DFT results

AlN, (101̄0) face, 10.8 Å film
functional: HSE06@PBE
electron affinity: 2.69 eV
experiment: AlN (P63mc): electron affinity = 1.9 eV

CdSb₄ (No. 14), (001) face, 18.1 Å film
functional: RPBE
remark: doubtful: it includes the strain energy of another functional's geometry
surface energy: 0.23 J/m²

ordered Mg₀.₅Cd₀.₅S₀.₅Se₀.₅ (No. 156), (112̄0) face, 10.4 Å film
functional: RPBE+D3
ionization potential: 5.86 eV

NaBiO₂ (No. 15)
functional: PBE
remark: doubtful
static dielectric constant: 19.8

Ru₅Rh₂ (No. 12), (100) face, 8.8 Å film
functional: rev-vdW-DF2
work function: 5.08 eV

CsLi₂Cl₃ (No. 63)
functional: MACE-MPA-0+D3(BJ) (machine-learned potential)
formation energy: -2.08 eV per atom

ilmenite LiNbO₃, point defect V_O⁰, 40-atom cell
functional: HSE06@PBE
calculated widest gap near the Fermi level: 3.767 eV
calculated gap between filled and empty levels: 1.901 eV
experiment: undoped LiNbO3 (ferroelectric, R3c): optical gap = 3.78 eV (direct, optical absorption)

CdI2-type FeBr2 (P-3m1), sheet, 4 layers
functional: LDA
density of states within about 0.2 eV of the Fermi level: 1.180 states/eV per atom
spin polarisation near the Fermi level: -100 %
largest spin moment on one atom: 3.439 μB

Hf₄Co₇Ge₆ (No. 229), point defect Nb_Hf, 25% Nb
functional: PBE
density of states within about 0.4 eV of the Fermi level: 0.613 states/eV per atom
spin polarisation near the Fermi level: 10.00 %
net spin moment of the cell: 1.387 μB
largest spin moment on one atom: 0.232 μB

ordered Hf₀.₅Ti₀.₅O₂ (No. 113), point defect Fᵢ⁰, 24-atom cell
functional: PBE
largest shift of a host atom: 2.469 Å

LiAlO₂ (No. 92), (001) face, 9.4 Å film
functional: HSE06@PBE
calculated smallest direct gap: 5.451 eV

BiSbSe₃ (No. 160), two-dimensional structure, 1 layer
functional: r2SCAN+D3(BJ)
cleavage energy: 0.32 J/m²

GaN, (101̄0) face, 13.8 Å film
functional: PBEsol
electron affinity: 4.12 eV
experiment: electron affinity = 4.06 eV ((10-10) face, scanning tunnelling spectroscopy in vacuum)

SnSi₂Ge₃ (No. 44)
functional: SevenNet-0 (machine-learned potential)
volume: 24.1 Å³ per atom

ordered In₀.₅Al₁.₅O₃ (No. 146)
functional: PBE
formation energy: -2.55 eV per atom

Ta₂Se (No. 129), (100) face, 5.0 Å film
functional: PBEsol
density of states within about 0.2 eV of the Fermi level: 0.671 states/eV per atom

α-CdSO4 (Pmn21)
functional: PBEsol
volume: 12.3 Å³ per atom
experiment: volume = 12.12 Å³/atom (diffraction)

ordered WS₀.₅Se₁.₅ (No. 187), point defect Se_S⁰, 36-atom cell, from the pure elements
functional: r2SCAN+D3(BJ)
formation energy: 0.46 eV

In4Ga4SSe7 (Pm), Pb substituting for Ga (site 2 of 4), 25% Pb
functional: PBE+D3(BJ)
lattice constant a: 6.894 Å
lattice constant b: 3.937 Å
lattice constant c: 16.44 Å
mean distance from the doped site to its 4 nearest neighbours: 2.812 Å
change in volume per atom: 5.132 %

In2GaSe2S (Cm), sheet, 1 layer
functional: PBE+D3
remark: doubtful
electron affinity: 4.31 eV

Mg7CdZn2S6Se4 (P1)
functional: TASK
hole mass (harmonic mean over directions): 0.869 m_e

Al₅Ga₇C₃ (No. 1)
functional: PBE
remark: doubtful
energy of mixing from Ga4C and Al4C in the R-3m structure: -0.706 meV/atom

TiPtSi (Pnma), (010) surface, 7.6 Å film
functional: optB88-vdW
remark: doubtful: it includes the strain energy of another functional's geometry
surface energy: 2.44 J/m²

YAlN₂ (No. 156), (112̄0) face, 3.5 Å film
functional: PBEsol
ionization potential: 3.77 eV